Computed values

As measured, In4Te3 (Pnnm) has a band gap of 0.48 eV.
Q: What does DFT-HSE06 give for In4Te3 (tetraindium tritelluride) [No. 58]?
A: The computed smallest direct band-gap energy E_g,dir is 0.62 eV.

Q: What does DD-RSH-CAM with spin-orbit coupling give for K2Au2SnS4 [No. 2] (cell and ions relaxed in r2SCAN+rVV10)?
A: The computed smallest direct band-gap energy E_g,dir is 3.64 eV.

Experimentally, LiBr (Fm-3m) has a band gap of 7.9 eV.
Q: What does PBE+D3 give for rock-salt LiBr [Fm-3m]?
A: The computed smallest direct band-gap energy E_g,dir is 5.24 eV.

Task: estimate the QSGW with the vertex result for scheelite-type BaWO4 [I41/a] (on the r2SCAN structure).
Answer: computed smallest direct band-gap energy E_g,dir 8.17 eV

Q: What does QSGW give for Li2SO4·H2O [No. 4] (at the r2SCAN geometry)?
A: The computed smallest direct band-gap energy E_g,dir is 11.52 eV.

Task: estimate the r2SCAN+rVV10 result for caesium silver antimony chloride double perovskite [No. 225].
Answer: computed smallest direct band-gap energy E_g,dir 2.65 eV

Experimentally, CsSmCdSe3 (Cmcm) has a band gap of 2.45 eV (single crystal, (001) face).
Task: estimate the DFT-r2SCAN result for CsSmCdSe3 [Cmcm] (remark: 4f levels left out).
Answer: computed smallest direct band-gap energy E_g,dir 2.59 eV

When ZnGeN2 (Pna21) is measured, the band gap is 3.2 eV.
Task: estimate the TASK result for orthorhombic zinc germanium dinitride (at the r2SCAN geometry).
Answer: computed smallest direct band-gap energy E_g,dir 2.88 eV

When Bi2Ga4O9 (Pbam) is measured, the band gap is 2.75 eV (powder).
Q: What does B3LYP give for mullite-type Bi2Ga4O9?
A: The computed smallest direct band-gap energy E_g,dir is 4.76 eV.

Experimentally, InP (F-43m) has a band gap of 1.35 eV (cubic (-43m)).
Task: estimate the PBE0 result for InP (indium monophosphide) (cell and ions relaxed in r2SCAN+rVV10).
Answer: computed smallest direct band-gap energy E_g,dir 2.01 eV

Task: estimate the revTPSS result for Mn3O4 [I41/amd].
Answer: computed smallest direct band-gap energy E_g,dir 0.88 eV

Experimentally, CaCl2 (Pnnm) has a band gap of 10.5 eV (single crystal, XPS and quantum yield).
Task: estimate the vdW-DF-cx result for hydrophilite (calcium dichloride).
Answer: computed smallest direct band-gap energy E_g,dir 5.50 eV

Experiment gives MoSe2 (P63/mmc) a smallest direct gap of 1.57 eV (300 K, A exciton transition energy, exciton binding not added).
Task: estimate the r2SCAN0 result for 2H-molybdenum(IV) selenide (cell and ions relaxed in r2SCAN+rVV10).
Answer: computed smallest direct band-gap energy E_g,dir 2.51 eV

In the lab, Tl2TeBr6 (P4/mnc) shows an optical gap of 2.06 eV (optical).
Q: What does SCAN give for Tl2TeBr6 [P4/mnc]?
A: The computed smallest direct band-gap energy E_g,dir is 2.42 eV.

Task: estimate the r2SCANh result for T′-neodymium copper oxide (structure from r2SCAN with a Hubbard U correction) (remark: 4f levels left out).
Answer: computed smallest direct band-gap energy E_g,dir 2.10 eV

Q: What does rVV10 give for AlO(OH) [Pmn21]?
A: The computed smallest direct band-gap energy E_g,dir is 5.45 eV.

Q: What does HSE06, corrected for spin-orbit coupling give for β-plumbic oxide [No. 136]?
A: The computed smallest direct band-gap energy E_g,dir is 0.45 eV.

When CdIn2S4 (Fd-3m) is measured, the smallest direct gap is 2.62 eV (300 K, absorption).
Task: estimate the PBE0 result for CdIn2S4 [Fd-3m] (on the r2SCAN structure).
Answer: computed smallest direct band-gap energy E_g,dir 3.00 eV

When KH3Se2O6 (Pbcn) is measured, the optical gap is 4.9 eV (single crystal, 298 K, approximate value, optical absorption edge).
Task: estimate the DD-r2SCANH with spin-orbit coupling result for KH3Se2O6 (potassium trihydrogen selenite) [No. 60] (cell and ions relaxed in r2SCAN+rVV10).
Answer: computed smallest direct band-gap energy E_g,dir 7.99 eV

Task: estimate the CAM-B3LYP result for Tl2Hg3S4 [No. 15] (cell and ions relaxed in r2SCAN+rVV10).
Answer: computed smallest direct band-gap energy E_g,dir 4.94 eV

As measured, YVO4 (I41/amd) has a band gap of 3.5 eV (host of activated phosphor).
Task: estimate the B3LYP result for zircon-type yttrium vanadate.
Answer: computed smallest direct band-gap energy E_g,dir 4.79 eV

In the lab, LaPO4 (P21/c) shows a band gap of 8.7 eV.
Q: What does G0W0@PBE give for monoclinic lanthanum(III) phosphate (at the r2SCAN geometry)?
A: The computed smallest direct band-gap energy E_g,dir is 8.81 eV.

Q: What does G0W0@r2SCAN give for K2ReH9 (potassium enneahydridorhenate) [No. 189] (at the r2SCAN geometry)?
A: The computed smallest direct band-gap energy E_g,dir is 8.05 eV.

As measured, NaH3Se2O6 (P21/c) has an optical gap of 4.95 eV (α, single crystal, 293 K, optical absorption edge).
Task: estimate the HSE06 with spin-orbit coupling result for NaH3Se2O6 (sodium trihydrogen selenite) [No. 14] (at the r2SCAN geometry).
Answer: computed smallest direct band-gap energy E_g,dir 5.96 eV